| Crystal | Symmetry | System | measured | Functional | Remark | Result |
|---|---|---|---|---|---|---|
| Ti<sub>2</sub>Hf<sub>3</sub>Se<sub>8</sub>Te<sub>2</sub> | - | substitutional S on the Se site (site 1 of 8) in a sheet, 1 in 16 | - | r2SCAN | - | cell length a 3.725 Å; lattice parameter b 16.26 Å; distance between the outermost atomic planes 3.444 Å; average distance from the impurity site to the 3 nearest atoms 2.427 Å; relative variation of the area per atom -0.414 % |
| orthorhombic Ni<sub>5</sub>V<sub>3</sub> | Pbam | substitutional Zr on the vanadium site (next to 8 Ni and 4 V), 1 in 12 | - | r2SCAN | - | cell length a 5.155 Å; lattice parameter b 10.29 Å; lattice parameter c 3.482 Å; average distance from the impurity site to the 12 nearest atoms 2.647 Å; change in cell volume per atom 2.513 % |
| hexagonal Ru<sub>2</sub>ZrBa<sub>3</sub>O<sub>9</sub> | P6<sub>3</sub>/mmc | substitutional S on the O site (next to 2 Ru), 1 in 18 | - | r2SCAN | - | cell length a 5.850 Å; lattice parameter c 14.44 Å; average distance from the impurity site to the 2 nearest atoms 2.281 Å; change in cell volume per atom 2.894 % |
| CsGeBiBr6 | P312 | Sb substituting for Bi, 25% Sb | - | HSE06 | - | cell length a 7.350 Å; lattice parameter c 8.176 Å; average distance from the impurity site to the 6 nearest atoms 2.817 Å; change in cell volume per atom -0.521 % |
| monoclinic AgC<sub>4</sub>N<sub>3</sub> | Cm | substitutional Co on the Ag site, 1 in 4 | - | r²SCAN+D3(BJ) | - | cell length a 11.84 Å; lattice parameter b 7.594 Å; lattice parameter c 6.122 Å; average distance from the impurity site to the 3 nearest atoms 1.952 Å; change in cell volume per atom -2.649 % |
| hexagonal V<sub>2</sub>ScB<sub>6</sub> | P6/mmm | substitutional Mn on the vanadium site, 1 in 12 | - | r2SCAN | doubtful | cell length a 5.233 Å |
| AlSeI | C2/m | S substituting for I, 1 in 12 | - | r²SCAN+D3(BJ) | - | cell length a 14.96 Å; lattice parameter b 3.830 Å; lattice parameter c 7.219 Å; average distance from the dopant atom to the nearest neighboring atom 2.176 Å; change in cell volume per atom -2.197 % |
| monoclinic Cu<sub>5</sub>CoY<sub>6</sub> | C2/m | substitutional Au on the Cu site (site 2 of 3), 1 in 10 | - | r2SCAN | - | cell length a 8.459 Å; lattice parameter b 14.63 Å; lattice parameter c 4.887 Å; average distance from the impurity site to the 8 nearest atoms 3.025 Å; change in cell volume per atom 1.083 % |
| rhombohedral CoBaF<sub>6</sub> | R-3m | - | - | r2SCAN | - | cell length a 7.384 Å; lattice parameter c 7.115 Å; crystallographic density D<sub>x</sub> 4.601 g/cc; average nearest-neighbor distance 1.966 Å; shortest nearest-neighbor distance 1.850 Å |
| MgC2 | P42/mnm | Te substituting for Mg, 12.5% Te | - | r2SCAN | - | cell length a 4.018 Å; lattice parameter c 4.937 Å; average distance from the impurity site to the 2 nearest atoms 2.296 Å; change in cell volume per atom 4.706 % |
| cotunnite HfO2 | Pnma | Mn substituting for Hf, 1 in 8 | - | HSE06 | - | cell length a 5.647 Å; lattice parameter b 3.284 Å; lattice parameter c 6.399 Å; average distance from the impurity site to the 9 nearest atoms 2.297 Å; change in cell volume per atom -0.115 % |
| orthorhombic WTa<sub>3</sub>S<sub>6</sub>Se<sub>2</sub> | Imm2 | - | - | r²SCAN+D3(BJ) | - | cell length a 3.317 Å; lattice parameter b 24.62 Å; lattice parameter c 5.741 Å |
| rhombohedral Al<sub>3</sub>CuCo | R3m | - | - | PBEsol | - | cell length a 2.740 Å; lattice parameter c 31.37 Å; crystallographic density D<sub>x</sub> 4.969 g/cc; average nearest-neighbor distance 2.521 Å; shortest nearest-neighbor distance 2.409 Å |
| InAl3N4 | Cmmm | - | - | r2SCAN | - | cell length a 5.985 Å; lattice parameter b 8.446 Å; lattice parameter c 2.978 Å |
| tetragonal CrSrO<sub>4</sub> | I4<sub>1</sub>/a | substitutional vanadium on the Cr site, 25% V | - | HSE06 | - | cell length a 5.223 Å; lattice parameter c 12.36 Å; average distance from the impurity site to the 4 nearest atoms 1.698 Å; change in cell volume per atom 0.856 % |
| cubic Ni<sub>4</sub>FeZr | F-43m | substitutional Pt on the Ni site, 1 in 16 | - | r2SCAN | - | cell length a 6.754 Å; average distance from the impurity site to the 6 nearest atoms 2.483 Å; change in cell volume per atom 2.291 % |
| InGaS2 | Cm | - | - | HSE06+D3 | - | cell length a 10.69 Å; lattice parameter b 3.735 Å; lattice parameter c 5.018 Å; crystallographic density D<sub>x</sub> 4.373 g/cc; average nearest-neighbor distance 2.387 Å; conventional unit cell angle β 109.5 degrees |
| hexagonal-diamond Ge | P6<sub>3</sub>/mmc | substitutional Be impurity, 2.78% Be | - | r2SCAN | - | cell length a 3.969 Å; lattice parameter c 6.583 Å; average distance from the impurity site to the 4 nearest atoms 2.256 Å; change in cell volume per atom -1.530 % |
| tetragonal BiLi | P4/mmm | substitutional Ge on the Bi site, 1 in 16 | - | r2SCAN | doubtful: the k-mesh, or the interpolation on it, may be too coarse | cell length a 3.320 Å; lattice parameter c 4.211 Å |
| monoclinic CoSi | P2<sub>1</sub>/c | - | CoSi (B20, P213): density = 6.5 g/cm³ | r2SCAN | - | cell length a 4.317 Å; lattice parameter b 4.336 Å; lattice parameter c 5.139 Å; crystallographic density D<sub>x</sub> 6.851 g/cc; average nearest-neighbor distance 2.281 Å; conventional unit cell angle β 118.7 degrees |
| beta-CoSO<sub>4</sub> | - | substitutional N on the O site (3-fold site), 1 in 32 | - | r2SCAN | not the ground state | cell length a 8.611 Å; lattice parameter b 6.640 Å; lattice parameter c 4.751 Å; average distance from the dopant atom to the nearest neighboring atom 1.573 Å; change in cell volume per atom -0.246 % |
| AlCoAg<sub>2</sub>F<sub>7</sub> weberite | - | - | a = 7.252, b = 10.16, c = 7.601 Å (powder, on the paper's own axes) | HSE06 | - | cell length a 7.288 Å; lattice parameter b 10.17 Å; lattice parameter c 7.735 Å |
| LiCl2 | P-1 | - | - | PBEsol | - | cell length a 4.060 Å; lattice parameter b 4.155 Å; lattice parameter c 9.323 Å |
| Ba2Sn3S8 | C2/m | Br substituting for S (site 2 of 3), 1 in 16 | - | r2SCAN | - | cell length a 15.07 Å; lattice parameter b 7.882 Å; lattice parameter c 6.572 Å; average distance from the impurity site to the 2 nearest atoms 2.950 Å; change in cell volume per atom 1.928 % |
| monoclinic Mg<sub>3</sub>SSe<sub>2</sub> | Cc | substitutional Te on the S site, 1 in 6 | - | r2SCAN | - | cell length a 7.209 Å; lattice parameter b 12.49 Å; lattice parameter c 7.207 Å; average distance from the impurity site to the 4 nearest atoms 2.729 Å; change in cell volume per atom 2.282 % |
| rhombohedral InSc<sub>3</sub>S<sub>6</sub> | R3 | substitutional As on the S site (site 2 of 2), 4.17% As | - | HSE06 | - | cell length a 6.517 Å; lattice parameter c 17.58 Å; average distance from the impurity site to the 4 nearest atoms 2.713 Å; change in cell volume per atom 0.829 % |
| orthorhombic Al<sub>2</sub>MgO<sub>4</sub> | Cmcm | substitutional Pt on the Al site, 1 in 12 | - | HSE06 | - | cell length a 2.809 Å; lattice parameter b 9.249 Å; lattice parameter c 9.391 Å; average distance from the impurity site to the 6 nearest atoms 2.078 Å; change in cell volume per atom 2.661 % |
| monoclinic IrGe<sub>2</sub> | C2/m | - | - | r2SCAN | - | cell length a 5.841 Å; lattice parameter b 11.52 Å; lattice parameter c 5.854 Å |
| Zn5SSe2Te2 | Cm | - | - | r2SCAN | - | cell length a 13.57 Å; lattice parameter b 4.104 Å; lattice parameter c 10.03 Å |
| tetragonal AlRh<sub>2</sub>Ti | I4/mmm | - | - | r2SCAN | - | cell length a 4.133 Å; lattice parameter c 6.569 Å |
| rhombohedral perovskite CuLaO<sub>3</sub> | - | substitutional Sn on the Cu site, 1 in 8 | - | r2SCAN | - | cell length a 5.538 Å; lattice parameter c 13.31 Å; average distance from the impurity site to the 6 nearest atoms 2.029 Å; change in cell volume per atom 2.901 % |
| Y2CdZnAs2O2 | P-4m2 | - | - | HSE06 | - | cell length a 4.014 Å; lattice parameter c 9.021 Å; crystallographic density D<sub>x</sub> 6.140 g/cc; average nearest-neighbor distance 2.457 Å; average distance d<sub>avg</sub> from Zn to the 8 nearest atoms 2.747 Å |